Compound, Symmetry, Case, experiment, Method, Remark, Result
GePd₈S(001) surface, "P-4, #81", -, -, r2SCAN, "on (001), next to Pd", "r2SCAN activation energy for dissociation of adsorbed H₂ 0.19 eV; E_TS(H₂ dissociation, r²SCAN) -0.12 eV; r2SCAN final-state (FS) energy of H₂ split into neighbouring adsorbates -0.91 eV"
MnGa2, P-1, -, -, r2SCAN, -, heat of formation -0.1 eV per atom
Hg₂InLiS₄(100) surface, "I-4, #82", -, -, r2SCAN, -, surface formation energy 0.6 J m⁻²
AlBMgO₄, "I-4, #82", -, AlBMgO4 (Pnma): volume 8.66 Å³/atom (diffraction), r2SCAN, -, mean atomic volume 10 A^3/atom
BInTi(0001) surface, "P-3m1, #164", -, -, r2SCAN, -, surface formation energy 0.3 J m⁻²
Ta3Nb3Sn2, P4mm, -, -, r2SCAN, -, net spin moment 0.0 μB/atom
Br₂₄Li₆SbSn₈, "C2/c, #15", -, -, HSEsol, -, calculated minimum direct band gap 1.79 eV; bandgap calculated with spin–orbit coupling (SOC) 1.73 eV; mass density 4.07 g/cm³; energy relative to competing phases 66 meV per atom
Al₂₆As₂₆TeZn, "F-43m, #216", -, -, r²SCANh, -, mean atomic volume 23 A^3/atom
Al₅CoZr₃, "P-3m1, #164", -, -, r2SCAN, -, bulk modulus 125 GPa
Ni₂₃Y₆, "Fm-3m, #225", compare: mixture, -, RPBE, -, RPBE equilibrium volume 14.59 A^3/atom; RPBE formation energy -0.313 eV per atom; largest atomic magnetic moment calculated with the RPBE functional 0.36 μ_B
C₃Hf₄O, "Cmmm, #65", -, -, r2SCAN, -, heat of formation -1.6 eV per atom
Ce₂O₇Rh₂, "Fd-3m, #227", "ion: Cu, by: interstitial, directions: 1", -, "a search for hops corrected in HSE06 (with a learned potential, which alone relaxed some or all structures)", -, copper interstitial migration energy along the most favorable pathway (HSE06) 1.00 eV
Ca3Mg5F16, P2/c, ion: Mn2+, -, "a hybrid's calculation of manganese's light (HSE06 ΔSCF on r²SCAN+U's structure, scaled to measurement)", -, Mn²⁺ photoluminescence (PL) energy 2.45 eV
O₃RhSc, "Ibca, #73", -, -, r2SCAN, -, mean atomic volume 11 A^3/atom
GeHf₂O₆, "C2/c, #15", -, -, PBE0, -, calculated band gap 6.3 eV
BaAl2ZrO6, C2/c, -, -, r2SCAN, -, bulk modulus 94 GPa
N₄TaTi₃(100) surface, "Pm-3m, #221", -, -, r2SCAN, -, surface formation energy 1.5 J m⁻²
BaLu₄SeSn₄(001) surface, "Pmmn, #59", -, -, r²SCAN+rVV10, -, surface formation energy 0.4 J m⁻²
AgKLiS₄Sb, "P-42₁m, #113", -, -, r2SCAN, -, calculated band gap 1.7 eV
Be₃Cd₂SSe₄, "Cmc2₁, #36", "neutral V_Cd, Cd-rich chemical potentials", -, r²SCAN+rVV10, -, E_f 3.9 eV
chalcopyrite AgInSe2, I-42d, -, volume 27.27 Å³/atom (diffraction), r²SCANh, -, mean atomic volume 28 A^3/atom
MnTaN2, Cmcm, -, -, r2SCAN, -, modulus of elasticity in shear 139 GPa; Young's modulus 345 GPa
ILaO, "R-3m, #166", -, ILaO (P4/nmm): volume 26.12 Å³/atom (diffraction), r2SCAN, -, mean atomic volume 28 A^3/atom
Ta, "P2/m, #10", -, Ta (Im-3m): bulk modulus 196.3 GPa, r2SCAN, -, bulk modulus 200 GPa
CaN₂Si, "Pbca, #61", C_N, -, "r²SCAN, against HSE06's band edges", -, defect donor level below the conduction band edge 3.81 eV; depth of the impurity acceptor level above the top of the valence band 1.70 eV; depth of the deepest CTL from the closest band edge 1.70 eV
ordered GeTe₀.₂₅Se₀.₇₅, "R3m, #160", "neutral V_Ge, Ge-rich chemical potentials", -, r²SCAN+rVV10, -, E_f -0.2 eV
BiLi₂LuTe₄(10-2) surface, "P2/m, #10", -, -, r²SCAN+rVV10, -, surface formation energy 0.5 J m⁻²
ordered Mg₀.₇₅Cd₀.₂₅Te₀.₇₅S₀.₂₅, "R3m, #160", -, -, HSE06+D3, -, heat of formation -1.0 eV per atom
Mg₆O₈Sn, "Fm-3m, #225", -, -, HSE06, -, calculated minimum direct band gap 5.61 eV; mass density 4.20 g/cm³; energy relative to competing phases 64 meV per atom
ordered Ni₂Ge₀.₅Si₀.₅(103) surface, "Pmn2₁, #31", non-spin-polarized, -, r2SCAN, -, surface formation energy 1.7 J m⁻²
O₁₃Si₄V₄, "P-1, #2", -, -, r²SCAN+U, -, net spin moment 0.0 μB/atom
Ca₂I₂SrTe₂, "R-3m, #166", -, -, r2SCAN, -, mass density 4.16 g/cm³; energy relative to competing phases 11 meV per atom; E_coh 3.79 eV per atom